First-principles data

formula & space group & method & remark & result & observed \\
\hline
NRb & P4/nmm & r2SCAN & the magnetic order is undecided & largest atomic moment 0.15 μB; magnetisation 0.01 T; size of the spin polarisation at Fermi level 3 % & - \\
BiInNbTe$_5$ & P6$_3$mc & r²SCAN+rVV10 & the magnetic order is undecided & largest atomic moment 0.92 μB; magnetisation 0.05 T; size of the spin polarisation at Fermi level 50 %; lead of parallel spins over the best other order 0.0 meV per magnetic atom & - \\
Fe8Ti3O18 & Cm & r²SCAN+U & - & largest atomic moment 3.92 μB; magnetisation 0.00 T; lead of parallel spins over the best other order -195 meV per magnetic atom & - \\
Cu$_3$O$_6$V & P$\bar{1}$ & HSE06 & - & largest atomic moment 0.73 μB; magnetisation 0.00 T; lead of parallel spins over the best other order -4 meV per magnetic atom & - \\
CoS$_6$Ta$_2$ & R$\bar{3}$m & r²SCAN+rVV10 & the magnetic order is undecided & largest atomic moment 0.09 μB; magnetisation 0.01 T; size of the spin polarisation at Fermi level 3 %; lead of parallel spins over the best other order 0.0 meV per magnetic atom & - \\
Re(NH$_3$)$_2$O(OH)$_2$·2H$_2$O & C2 & HSE06+D3 & the magnetic order is undecided & largest atomic moment 1.19 μB; magnetisation 0.00 T & - \\
MgCo2Si4O10F2 & P-1 & r²SCAN+U+rVV10 & the magnetic order is undecided & largest atomic moment 2.63 μB; magnetisation 0.31 T; lead of parallel spins over the best other order 0.0 meV per magnetic atom & - \\
Sb$_3$Sr$_3$V & Pnma & r2SCAN & - & largest atomic moment 2.22 μB; magnetisation 0.10 T; size of the spin polarisation at Fermi level 100 %; lead of parallel spins over the best other order 8 meV per magnetic atom & - \\
HfMn & Pm-3m & r2SCAN & - & largest atomic moment 3.29 μB; magnetisation 0.78 T; size of the spin polarisation at Fermi level 59 %; lead of parallel spins over the best other order 4 meV per magnetic atom & - \\
orthorhombic lithium manganese dioxide & - & HSE06 & - & largest atomic moment 3.25 μB; magnetisation 0.00 T; lead of parallel spins over the best other order -94 meV per magnetic atom & ordered moment 3.69 μB (for Mn, 11 K, neutron powder diffraction) \\
ZnW2O5 & P3m1 & r2SCAN & the magnetic order is undecided & largest atomic moment 0.79 μB; magnetisation 0.03 T; size of the spin polarisation at Fermi level 100 %; lead of parallel spins over the best other order 0.0 meV per magnetic atom & - \\
Mo$_2$O$_5$ (dimolybdenum pentoxide) & C2/c & r²SCAN+U & - & largest atomic moment 1.52 μB; magnetisation 0.00 T; lead of parallel spins over the best other order -4 meV per magnetic atom & - \\
HNi$_2$Pd$_2$ & P4/mmm & PBEsol & - & largest atomic moment 0.81 μB; magnetisation 0.35 T; size of the spin polarisation at Fermi level 79 %; lead of parallel spins over the best other order 21 meV per magnetic atom & - \\
BiMo$_2$O$_{10}$ & P2$_1$/m & r²SCAN+rVV10 & the magnetic order is undecided & largest atomic moment 0.30 μB; magnetisation 0.06 T; lead of parallel spins over the best other order 0.0 meV per magnetic atom & - \\
TiMoPt2 & Pmmn & r2SCAN & - & largest atomic moment 0.72 μB; magnetisation 0.00 T; size of the spin polarisation at Fermi level 0.00 %; lead of parallel spins over the best other order -27 meV per magnetic atom & - \\
Zn2CrS4 & Pmn21 & r²SCAN+rVV10 & - & largest atomic moment 2.72 μB; magnetisation 0.00 T; lead of parallel spins over the best other order -7 meV per magnetic atom & - \\
CFeHo & P4$_2$/mmc & r2SCAN & 4f moments left out & largest atomic moment 2.11 μB; magnetisation 0.00 T; size of the spin polarisation at Fermi level 0.00 %; lead of parallel spins over the best other order -204 meV per magnetic atom & - \\
BaMn$_3$Se$_4$ & Pnma & r2SCAN & - & largest atomic moment 4.29 μB; magnetisation 0.00 T; lead of parallel spins over the best other order -92 meV per magnetic atom & - \\
Zn2WO4 & C2221 & r²SCAN+U & - & largest atomic moment 0.68 μB; magnetisation 0.00 T & - \\
IrMn$_4$PtRh$_2$ & I4/mmm & r2SCAN & - & largest atomic moment 3.73 μB; magnetisation 0.00 T; size of the spin polarisation at Fermi level 0.00 %; lead of parallel spins over the best other order -48 meV per magnetic atom & - \\
HfMo2Mn & R-3m & r2SCAN & - & largest atomic moment 3.02 μB; magnetisation 0.00 T; size of the spin polarisation at Fermi level 0.00 %; lead of parallel spins over the best other order -90 meV per magnetic atom & - \\
ScVO3 & Pnma & r²SCANh & - & largest atomic moment 1.50 μB; magnetisation 0.00 T; lead of parallel spins over the best other order -2 meV per magnetic atom & - \\
CeMnCo$_4$ & No. 216 & r2SCAN & - & largest atomic moment 3.96 μB; magnetisation 1.25 T; size of the spin polarisation at Fermi level 84 % & - \\
CdMn$_3$N & Pm$\bar{3}$m & r2SCAN & the magnetic order is undecided & largest atomic moment 3.19 μB; magnetisation 1.83 T; size of the spin polarisation at Fermi level 52 %; lead of parallel spins over the best other order 4 meV per magnetic atom & - \\